With r²SCAN, we obtain for Ga3Ir2RhZr3 [P-62m] a volume of 17.1 Å³ per atom.

With r²SCAN, we obtain for YMg3Zn8 [P3m1] a volume of 16.8 Å³ per atom.

With r²SCAN, we obtain for Ir4PuB4 [P4_2/n] a volume of 12.8 Å³ per atom.

With r²SCAN, we obtain for monoclinic FeUGe [P2_1/m] a volume of 18.0 Å³ per atom.

Calculations on Hg2AgAsO4 [Pbam] with r²SCAN yield a volume of 16.6 Å³ per atom. Experimentally, it has a volume of 16.38 Å³/atom (diffraction).

Calculations on Pd8InSe2 [Cm] with r²SCAN yield a volume of 16.2 Å³ per atom.

Calculations on ScPtAuIn [F-43m] with r²SCAN yield a volume of 18.3 Å³ per atom.

Calculations on RuFeHfSi [F-43m] with r²SCAN yield a volume of 13.6 Å³ per atom.